Calculated properties

Q: What does hybrid DFT (HSE06) give for SrHfO3 [Cmcm]?
A: The computed smallest direct gap is 5.563 eV.
When SrHfO3 (Pnma) is measured, the band gap is 6.1 eV (film, spectroscopic ellipsometry).